First-principles data

hybrid DFT (HSE06) run on monoclinic CsK2Lu3O6 (C2/m) finished: computed direct band gap = 4.79 eV, ρ = 7.10 g cm⁻³, energy above the convex hull of competing phases = 14 meV per atom
DFT (r2SCAN) run on rhombohedral Ba2Mg14Ru3 (R-3m) finished: formation enthalpy = 0.0 eV atom⁻¹
DFT (r2SCAN) run on InSnIBr2 (Cm) finished: formation enthalpy = -0.7 eV atom⁻¹
r2SCAN+rVV10 run on hexagonal lanthanum oxysulfide finished: cell volume per atom = 20 A^3/atom; vs lab value: volume = 19.70 Å³/atom (diffraction)
r2SCAN+rVV10 run on triclinic AlH5O6Si (P1) finished: ρ = 3.02 g cm⁻³, atomisation energy per atom = 4.77 eV atom⁻¹
r2SCAN+D4 run on monoclinic CNOS (C2/c) finished: formation enthalpy = -0.2 eV atom⁻¹
DFT (PBE) run on D022 Ga3Nb finished: ρ = 7.79 g cm⁻³, energy above the convex hull of competing phases = -19 meV per atom, atomisation energy per atom = 4.02 eV atom⁻¹, DOS at the Fermi level = 0.178 per eV per atom
DFT (r2SCAN) run on Li2MgS2 (P-3m1) finished: formation enthalpy = -1.6 eV atom⁻¹
DFT (r2SCAN) run on tetragonal Br2Cl2Cs2Ge (I4/mmm) finished: computed band gap Eg = 1.4 eV
r2SCAN+U run on monoclinic Fe2Li2Mn3O10 (Cm) finished: ρ = 4.44 g cm⁻³, energy above the convex hull of competing phases = 47 meV per atom
r2SCAN+rVV10, under hydrostatic pressure run on tetragonal GeLi2Se4Zn (I-4) finished: bulk modulus B under hydrostatic conditions = 40 GPa
DFT (r2SCAN) run on hexagonal molybdenum diboride (P-6m2) finished: cell volume per atom = 9 A^3/atom; vs lab value: MoB2 (P6/mmm): volume = 8.36 Å³/atom (diffraction)
DFT (r2SCAN) run on orthorhombic Mg2Sc3Si4Zr (Amm2) finished: net magnetization = 0.0 μ_B/atom
r2SCAN+rVV10 run on cubic silver(I) bromide (F-43m) finished: net magnetization = 0.0 μ_B/atom
HSE06+D3 run on monoclinic chloryl fluoride (Cm) finished: computed band gap Eg = 5.2 eV
DFT (r2SCAN) run on orthorhombic potassium hydrogen sulfate (Pna21) finished: computed direct band gap = 6.62 eV
hybrid DFT (HSE06) run on double perovskite barium zinc tungstate finished: computed direct band gap = 4.56 eV, computed electronic band gap Eg with SOC included = 4.46 eV
DFT (r2SCAN) run on orthorhombic CdEu2Pd2 (Immm) finished: ρ = 8.74 g cm⁻³, energy above the convex hull of competing phases = -1 meV per atom, atomisation energy per atom = 3.40 eV atom⁻¹, DOS at the Fermi level = 0.68 per eV per atom
DFT (r2SCAN) run on hexagonal Au2Ho3Mg3Rh (P-62m) finished: formation enthalpy = -0.7 eV atom⁻¹
DFT (r2SCAN) run on cubic CrGa4 (Im-3m) finished: ρ = 6.26 g cm⁻³, energy above the convex hull of competing phases = -54 meV per atom, atomisation energy per atom = 3.07 eV atom⁻¹, DOS at the Fermi level = 0.08 per eV per atom
DFT (PBE) run on hcp indium, no spin finished: formation enthalpy = 0.0 eV atom⁻¹
DFT (LDA) run on NaLuS2 (R-3m), compare: mixture finished: volume in the local-density approximation = 20.26 A^3/atom, E_f (LDA) = -1.897 eV atom⁻¹; vs lab value: volume = 21.69 Å³/atom (300 K, diffraction)
DFT (r2SCAN) run on hexagonal Be2Co3Nb3P (P-6) finished: maximum local magnetic moment = 1.35 μ_B, magnetisation μ0M = 0.00 T, absolute spin polarisation at the Fermi level = 0.0 %, energy by which FM order is favored over the best competing order = -13 meV per magnetic atom
PBE with independent particles and HSE06's gap run on monoclinic terbium sesquioxide (C2/m), gap: HSE06, wavelength: 589, thickness: 500 finished: IPA optical dielectric constant = 4.06; vs lab value: Tb2O3 (cubic C-type, Ia-3): electronic permittivity = 4.5
DFT (PBE) run on chalcopyrite lithium indium telluride finished: net magnetization = 0.0 μ_B/atom
hybrid DFT (HSE06) run on monoclinic cesium tin tribromide (C2/m) finished: computed band gap Eg = 2.2 eV
r2SCANh run on LuBO3 (P21/m) finished: computed band gap Eg = 5.9 eV
r2SCAN+rVV10 run on K5CuSb2 (R-3m) finished: net magnetization = 0.0 μ_B/atom
r2SCAN+rVV10 run on monoclinic Br11Cs7Mn2 (C2/m) finished: net magnetization = 0.0 μ_B/atom
DFT (r2SCAN) run on rhombohedral Ba3O9Y4 (R32) finished: cell volume per atom = 17 A^3/atom
DFT (r2SCAN) run on rhombohedral Ca5F16Ti3 (R-3m) finished: computed direct band gap = 1.79 eV
DFT (r2SCAN) run on orthorhombic Ge2Nb3Ni4Sb2 (Pmm2) finished: mismatch between the occupied parts of the Ni d band and the copper d band = 0.14 eV